Computed values

According to PBEsol, Ta₂Nb₂V₃C₇ (R-3m, No. 166) has an elastic constant C33 of 543.2 GPa, an elastic constant C44 of 243.9 GPa and a Poisson's ratio (Hill average) of 0.231.
At the PBEsol level, BaMnCoP₂ (I-4m2, No. 119) shows an elastic constant C33 of 118.7 GPa, an elastic constant C44 of 57.77 GPa, a Poisson's ratio (Hill average) of 0.241, a longitudinal speed of sound in a polycrystal of 5.452 km/s, a transverse speed of sound in a polycrystal of 3.184 km/s and an elastic Debye temperature of 406.2 K.
At the PBEsol level, Zr₃IrNi₂Zn₃ (P-62m, No. 189) shows an elastic constant C33 of 158.0 GPa, an elastic constant C44 of 71.89 GPa, a Poisson's ratio (Hill average) of 0.343, a longitudinal speed of sound in a polycrystal of 4.929 km/s, a transverse speed of sound in a polycrystal of 2.408 km/s and an elastic Debye temperature of 322.6 K.
At the HSE06 level, Ca₂ZnNAs (P4/mmm, No. 123) shows an elastic constant C33 of 174.2 GPa, an elastic constant C44 of 60.32 GPa and a Poisson's ratio (Hill average) of 0.200.
At the PBEsol level, La₂RhAl₄Ge₂ (I4/mmm, No. 139) shows an elastic constant C33 of 182.9 GPa, an elastic constant C44 of 48.55 GPa, a Poisson's ratio (Hill average) of 0.236, a longitudinal speed of sound in a polycrystal of 5.298 km/s, a transverse speed of sound in a polycrystal of 3.114 km/s and an elastic Debye temperature of 376.1 K.
At the LDA level, Cs2MgBr4 (I4/mmm) shows an elastic constant C33 of 48.09 GPa, an elastic constant C44 of 2.99 GPa, a highest zone-centre vibration of the computed cell of 240.4 cm⁻¹, a Poisson's ratio (Hill average) of 0.346, a longitudinal speed of sound in a polycrystal of 2.865 km/s and a transverse speed of sound in a polycrystal of 1.391 km/s.
According to HSE06, NbRhPtPd (I-4m2, No. 119) has an elastic constant C33 of 381.5 GPa, an elastic constant C44 of 146.8 GPa and a Poisson's ratio (Hill average) of 0.314.
At the PBEsol level, Ca₄AuZn (P4/mmm, No. 123) shows an elastic constant C33 of 43.33 GPa, an elastic constant C44 of 15.48 GPa, a Poisson's ratio (Hill average) of 0.273, a longitudinal speed of sound in a polycrystal of 3.518 km/s, a transverse speed of sound in a polycrystal of 1.965 km/s and an elastic Debye temperature of 212.6 K.
According to PBEsol, VRu₃Te₆ (R-3, No. 148) has an elastic constant C33 of 138.1 GPa, an elastic constant C44 of 70.77 GPa, a highest zone-centre vibration of the computed cell of 234.6 cm⁻¹, a Poisson's ratio (Hill average) of 0.259, a longitudinal speed of sound in a polycrystal of 4.399 km/s and a transverse speed of sound in a polycrystal of 2.510 km/s.
At the PBEsol level, CsCrTe2 (R-3m) shows an elastic constant C33 of 65.21 GPa, an elastic constant C44 of 22.90 GPa, a largest spin moment on one atom of 3.165 μB, a Poisson's ratio (Hill average) of 0.257, a longitudinal speed of sound in a polycrystal of 3.314 km/s and a transverse speed of sound in a polycrystal of 1.895 km/s.
According to HSE06, Ag₄Sn (I4/m, No. 87) has an elastic constant C33 of 101.2 GPa, an elastic constant C44 of 37.25 GPa, a Poisson's ratio (Hill average) of 0.371, a longitudinal speed of sound in a polycrystal of 3.413 km/s, a transverse speed of sound in a polycrystal of 1.544 km/s and an elastic Debye temperature of 195.1 K.
At the PBEsol level, Sc₂Pd₂Sn (P4/mbm, No. 127) shows an elastic constant C33 of 137.4 GPa, an elastic constant C44 of 44.53 GPa, a Poisson's ratio (Hill average) of 0.350, a longitudinal speed of sound in a polycrystal of 4.667 km/s, a transverse speed of sound in a polycrystal of 2.239 km/s and an elastic Debye temperature of 283.6 K.
At the r2SCAN level, BaLaSb (I4/mmm) shows an elastic constant C33 of 65.10 GPa, an elastic constant C44 of 14.78 GPa, a Poisson's ratio (Hill average) of 0.292, a longitudinal speed of sound in a polycrystal of 3.150 km/s, a transverse speed of sound in a polycrystal of 1.707 km/s and an elastic Debye temperature of 167.7 K.
According to PBEsol, Nb₄B₂SnAs (P-6m2, No. 187) has an elastic constant C33 of 300.6 GPa, an elastic constant C44 of 153.4 GPa, a Poisson's ratio (Hill average) of 0.255, a longitudinal speed of sound in a polycrystal of 6.380 km/s, a transverse speed of sound in a polycrystal of 3.657 km/s and an elastic Debye temperature of 487.0 K.
At the r2SCAN level, MgBeSn₂P₄ (I-4, No. 82) shows an elastic constant C33 of 113.8 GPa, an elastic constant C44 of 51.38 GPa, a Poisson's ratio (Hill average) of 0.264, a longitudinal speed of sound in a polycrystal of 5.798 km/s, a transverse speed of sound in a polycrystal of 3.284 km/s and an elastic Debye temperature of 386.3 K.
At the r2SCAN level, Ti₄CrPd₃ (P4/mmm, No. 123) shows an elastic constant C33 of 200.2 GPa, an elastic constant C44 of 55.73 GPa, a Poisson's ratio (Hill average) of 0.406, a longitudinal speed of sound in a polycrystal of 5.210 km/s, a transverse speed of sound in a polycrystal of 2.069 km/s and an elastic Debye temperature of 282.6 K.
According to vdW-DF3-opt2, AuCuIn₂Te₄ (I-4, No. 82) has an elastic constant C33 of 59.89 GPa, an elastic constant C44 of 22.32 GPa and a Poisson's ratio (Hill average) of 0.347.
According to PBEsol, Ti₄AuAsN₂ (P-6m2, No. 187) has an elastic constant C33 of 340.1 GPa, an elastic constant C44 of 91.95 GPa, a Poisson's ratio (Hill average) of 0.311, a longitudinal speed of sound in a polycrystal of 6.172 km/s, a transverse speed of sound in a polycrystal of 3.232 km/s and an elastic Debye temperature of 460.4 K.
According to PBEsol, Ti₄AuZnC₂ (P-6m2, No. 187) has an elastic constant C33 of 267.5 GPa, an elastic constant C44 of 59.14 GPa, a Poisson's ratio (Hill average) of 0.289, a longitudinal speed of sound in a polycrystal of 5.824 km/s, a transverse speed of sound in a polycrystal of 3.171 km/s and an elastic Debye temperature of 443.0 K.
According to PBEsol, Zr₅Ti₂N₇ (R-3m, No. 166) has an elastic constant C33 of 450.7 GPa, an elastic constant C44 of 200.9 GPa and a Poisson's ratio (Hill average) of 0.245.
At the PBEsol level, Pb₂CdSTe₂ (P-3m1, No. 164) shows an elastic constant C33 of 70.75 GPa, an elastic constant C44 of 25.25 GPa, a Poisson's ratio (Hill average) of 0.324, a longitudinal speed of sound in a polycrystal of 3.216 km/s, a transverse speed of sound in a polycrystal of 1.641 km/s and an elastic Debye temperature of 179.1 K.
At the HSE12s level, Sc₃CuAl₂ (P4/mmm, No. 123) shows an elastic constant C33 of 108.7 GPa, an elastic constant C44 of 81.49 GPa, a Poisson's ratio (Hill average) of 0.241, a longitudinal speed of sound in a polycrystal of 6.409 km/s, a transverse speed of sound in a polycrystal of 3.746 km/s and an elastic Debye temperature of 464.8 K.
At the PBEsol level, TiPt₂Ga (P6₃/mmc, No. 194) shows an elastic constant C33 of 337.0 GPa, an elastic constant C44 of 35.35 GPa, a Poisson's ratio (Hill average) of 0.366, a longitudinal speed of sound in a polycrystal of 4.597 km/s, a transverse speed of sound in a polycrystal of 2.112 km/s and an elastic Debye temperature of 282.5 K.
At the PBEsol level, Sr₂Ag₂PBi (P3m1, No. 156) shows an elastic constant C33 of 50.89 GPa, an elastic constant C44 of 26.84 GPa, a Poisson's ratio (Hill average) of 0.255, a longitudinal speed of sound in a polycrystal of 3.500 km/s, a transverse speed of sound in a polycrystal of 2.008 km/s and an elastic Debye temperature of 224.7 K.
According to PBEsol, Ca₃Mg₄ (P6₃/m, No. 176) has an elastic constant C33 of 48.69 GPa, an elastic constant C44 of 12.05 GPa and a Poisson's ratio (Hill average) of 0.407.
At the PBEsol level, Sr5Ga2Bi (I4/mcm) shows an elastic constant C33 of 30.28 GPa, an elastic constant C44 of 21.66 GPa and a Poisson's ratio (Hill average) of 0.273.
According to r2SCAN, Fe2P-type Pt2Ge (P-62m) has an elastic constant C33 of 209.6 GPa, an elastic constant C44 of 73.35 GPa, a Poisson's ratio (Hill average) of 0.410, a longitudinal speed of sound in a polycrystal of 3.812 km/s, a transverse speed of sound in a polycrystal of 1.487 km/s and an elastic Debye temperature of 201.4 K.
According to PBEsol, tungsten monophosphide (P-6m2, No. 187) has an elastic constant C33 of 546.5 GPa, an elastic constant C44 of 190.5 GPa, a Poisson's ratio (Hill average) of 0.257, a longitudinal speed of sound in a polycrystal of 6.070 km/s, a transverse speed of sound in a polycrystal of 3.474 km/s and an elastic Debye temperature of 473.6 K. When WP (Pnma) is measured, the Debye temperature is 472 K (single crystal, calorimetric, low-temperature specific heat).
At the HISS level, Pt2ZnGa2 (P-3m1) shows an elastic constant C33 of 289.2 GPa, an elastic constant C44 of 51.01 GPa and a Poisson's ratio (Hill average) of 0.342.
According to PBEsol, VMoTaO₆ (P-42₁m, No. 113) has an elastic constant C33 of 417.4 GPa, an elastic constant C44 of 119.5 GPa and a Poisson's ratio (Hill average) of 0.309.
According to PBEsol, Hf₆CN (P-31c, No. 163) has an elastic constant C33 of 274.5 GPa, an elastic constant C44 of 78.76 GPa and a Poisson's ratio (Hill average) of 0.289.
At the PBEsol level, CsClF₆ (R-3m, No. 166) shows an elastic constant C33 of 14.99 GPa, an elastic constant C44 of 2.91 GPa, a Poisson's ratio (Hill average) of 0.357, a longitudinal speed of sound in a polycrystal of 2.155 km/s, a transverse speed of sound in a polycrystal of 1.017 km/s and an elastic Debye temperature of 129.9 K.